Simulation summary

- potassium metasilicate (Cmcm, No. 63): SevenNet-0+D3(BJ) (machine-learned potential) E_f -2.4 eV per atom [expt.: K2SiO3 (phase not stated): formation enthalpy = -365.9 kcal/mol (298 K)]
- (110) ZnBeO₂ surface (I4̄2d, No. 122), 4.6 Å thick film: GGA-PBE ionization energy 6.2 eV
- GeSb₂S₂Te₂ (R3m, No. 160): LDA calculated band gap 0.2 eV
- 2H-MoSe2 (P63/mmc), neutral Se vacancy, 24-atom cell: rev-vdW-DF2 mean outward displacement of first-shell atoms from the defect site -0.046 Å, greatest distance moved by any host atom 0.054 Å
- In2Ga2SSe3 (P3m1), Cd substituting for Ga (site 2 of 2), 1 in 8: r2SCAN+rVV10 (remark: doubtful: the moment doesn't fit the electron count, so bands are partly filled on this k-mesh) total magnetic moment per cell 0.778 Bohr magnetons, maximum atom-resolved spin moment 0.050 Bohr magnetons
- 3C-silicon carbide (F4̄3m, No. 216): PBEsol+D3(BJ) V/N 10 Å3/atom [expt.: volume = 10.35 Å³/atom (diffraction)]
- ZnLi₆Cl₈ (Fm3̄m, No. 225), neutral Cl monovacancy (V_Cl) (6-fold site), 30-atom simulation cell: PBEsol+D3 total magnetic moment per cell 0.979 Bohr magnetons, maximum atom-resolved spin moment 0.014 Bohr magnetons
- (101̄0) Ti₂ZrN₃ surface (P3̄m1, No. 164), 10.6 Å thick film: PW91 (remark: doubtful: it includes the strain energy of another functional's geometry) surface energy 2.7 J m⁻²
- Ni₂CoSiGe₅ (Imm2, No. 44): LDA (remark: doubtful: it includes the strain energy of another functional's geometry) ΔE_mix vs. Immm CoNi₂Si₆ and Immm CoNi₂Ge₆ 14.53 meV per atom
- AlGaInAs₃ (P6₃mc, No. 186): r²SCAN V/N 25 Å3/atom
- Al₄GaP₄As (Cm, No. 8), neutral Al monovacancy (V_Al) (site 1 of 4), 30-atom simulation cell: GGA-PBE (remark: doubtful: the moment doesn't fit the electron count, so bands are partly filled on this k-mesh) calculated width of the largest electronic gap close to EF 1.255 eV, calculated highest occupied to lowest unoccupied eigenvalue gap 0.000 eV
- (110) zinc-blende aluminum arsenide surface (F4̄3m, No. 216), 4.1 Å thick film: GGA-PBEsol ionization energy 5.7 eV [expt.: AlAs (F-43m): ionisation energy = 6 eV]